Computed values

According to PET-OMat-S (machine-learned potential), beta-gallium sesquioxide (+1.12% shear strain between [001] and [010]) has a ΔE vs. the undeformed cell of 0.192 meV per atom and a shearing stress of 0.481 GPa.

At the revPBE level, LuPd3 in Pm-3m shows a lowest ω_opt(Γ) (< 0 if imaginary) of 95.98 1/cm.

At the r²SCAN level, rock-salt GaN in Fm-3m shows a V/N of 9 A^3/atom. When GaN (P63mc) is measured, the volume is 11.52 Å³/atom (diffraction).

At the MACE-MPA-0 (machine-learned potential) level, Be₃ZnS₂Te₂ in R3m shows an elastic constant C44 of 31.40 GPa.

According to PET-OMat-S (machine-learned potential), Sc2AlGaN4 in P3m1 (-2.4% uniaxial strain along [1-100]) has a V/N of 13 A^3/atom.

At the GGA-PBEsol level, Ba₂H₃NO₆ in P6̄2m (-1% uniaxial strain along [0001]) shows a lowest ω_opt(Γ) (< 0 if imaginary) of -52.82 1/cm, a relative permittivity εr (electronic contribution, averaged over directions) of 2.985, a directionally averaged long-wavelength refractive index of 1.728 and a birefringence n∥ − n⊥ relative to the optic axis of -0.054. Experiment gives unstrained Ba2H3NO6 (P-62m) a size of the birefringence of 0.08 (at 589.6 nm, retardation in a polarizing microscope).

At the GGA-PBEsol level, palladium arsenide (Pd₃As) in I4̄ shows a density of states N(E) averaged over approximately EF ± 0.4 eV of 0.427 states/eV per atom.

According to SevenNet-0 (machine-learned potential), YHfCoNi intermetallic in Pmc2₁ has a B0 of 111 GPa.

At the LAK level, TiSi in Cmmm shows a V/N of 15 A^3/atom.

At the RPBE level, potassium graphite (KC₈) shows a calculated band gap of 0.0 eV. Measurements on it find a band gap of 0 eV (a metal, no gap).

According to GGA-PBE, willemite-II trisilicon tetranitride in I4̄3d (+3% uniaxial strain along [001]) has a V/N of 10 A^3/atom. In experiments on unstrained Si3N4 (P63/m), the volume is 10.39 Å³/atom (150 K, diffraction).

At the GGA-PBEsol level, ScGaAl2N4 in Cm shows a V/N of 12 A^3/atom.

At the PBE+U level, double perovskite Ca₂FeReO₆ shows a largest local spin magnetic moment μ_spin of 3.710 μB. In experiments on it, the ordered moment is 4.2 μB (monoclinic double perovskite, low-temperature phase 2, for Fe, 2 K, neutron powder diffraction).

According to GGA-PBE, CdP in Pbca has a harmonic mean of the directional hole effective masses of 0.369 mₑ.

At the GGA-PBE level, Nb₃CN₂ in Pmmn (-3% biaxial strain in the (001) plane, other dimensions held) shows a density of states N(E) averaged over approximately EF ± 0.4 eV of 0.426 states/eV per atom, a ΔE vs. the undeformed cell of 47.80 meV per atom and a ⟨σ∥⟩ (tension positive) of -24.89 GPa.

According to PBE+U, Eu₂PbBi₂ intermetallic in Ibam has a largest local spin magnetic moment μ_spin of 6.760 μB.

According to HSE06@PBE, ordered W₀.₇₅Mo₀.₂₅O₃ in P4 (+0.75% biaxial strain in the (001) plane) has a calculated band gap of 1.8 eV.

According to GGA-PBE, silver copper antimonide (AgCu₅Sb₂) in Amm2 (-2% biaxial strain in the (001) plane) has a density of states N(E) averaged over approximately EF ± 0.2 eV of 0.256 states/eV per atom, a ΔE vs. the undeformed cell of 4.063 meV per atom and a ⟨σ∥⟩ (tension positive) of -2.067 GPa.

According to GGA-PBE, ordered SrZr₀.₅Ti₀.₅O₃ in P4/mmm has a ΔHf of -3.2 eV/atom.

At the PBE+U level, magnesium nickel oxide (MgNi₁₁O₁₆) in C222 shows a V/N of 10 A^3/atom.

According to r²SCAN, TaRuAlCo intermetallic in Pmmm has a magnetic moment per atom of 0.2 μ_B/atom.

At the MACE-MPA-0 (machine-learned potential) level, ordered In₀.₅Al₁.₅O₃ in R3̄ (R3 order with 12% unlike pairs) shows a VRH shear modulus G of 108.0 GPa, a VRH Young's modulus of 276.1 GPa, a highest Γ-point phonon frequency of the simulation cell of 754.1 1/cm and an energy difference ΔE with respect to the R3 arrangement having 50% dissimilar-atom pairs of 4.624 meV per atom.

According to GGA-PBE, chalcopyrite copper thiogallate has a V/N of 19 A^3/atom. Measurements on CuGaS2 (I-42d) find a volume of 18.72 Å³/atom (diffraction).

At the GGA-PBE level, PtNi₃GeSi₃ in Pm shows a shortest Si nearest-neighbour distance of 2.272 Å and a longest Si bond length in the first coordination shell of 2.733 Å.

According to GGA-PBE, lead zirconium titanium oxide (Pb₃ZrTi₂O₉) in Pm (remark: doubtful: it includes the strain energy of another functional's geometry) has a ΔHf of -2.3 eV/atom.

At the r²SCAN level, Ba3MnRhO6 in C2/c shows a magnetic moment per atom of 0.0 μ_B/atom.

At the PBE+U level, RbSrMnO3 in Cmce shows a V/N of 18 A^3/atom.

According to GGA-PBE, zirconium tantalum carbide (ZrTaC₂) in R3m has a V/N of 15 A^3/atom.

According to GGA-PBEsol, SiSn in R-3m (+1% biaxial strain in the (11-20) plane) has a ΔE vs. the undeformed cell of 2.165 meV per atom and a ⟨σ∥⟩ (tension positive) of 1.292 GPa.

According to PET-OMat-S (machine-learned potential), IrAgCu intermetallic in P3m1 has an elastic constant C44 of 41.20 GPa, an isotropic Poisson ratio (VRH) of 0.334, an aggregate compressional wave velocity VP of 4.357 km s⁻¹, a transverse sound velocity vt of the polycrystalline aggregate of 2.173 km s⁻¹ and a ΘD (elastic) of 296.8 K.

According to B3LYP, Sn2Si3Ge5 in I-4m2 (-0.8% uniaxial strain along [110]) has a calculated band gap of 1.1 eV.

According to MACE-MPA-0 (machine-learned potential), Li₂AsBiO₆ in R3 has an elastic constant C44 of 7.91 GPa and an isotropic Poisson ratio (VRH) of 0.334.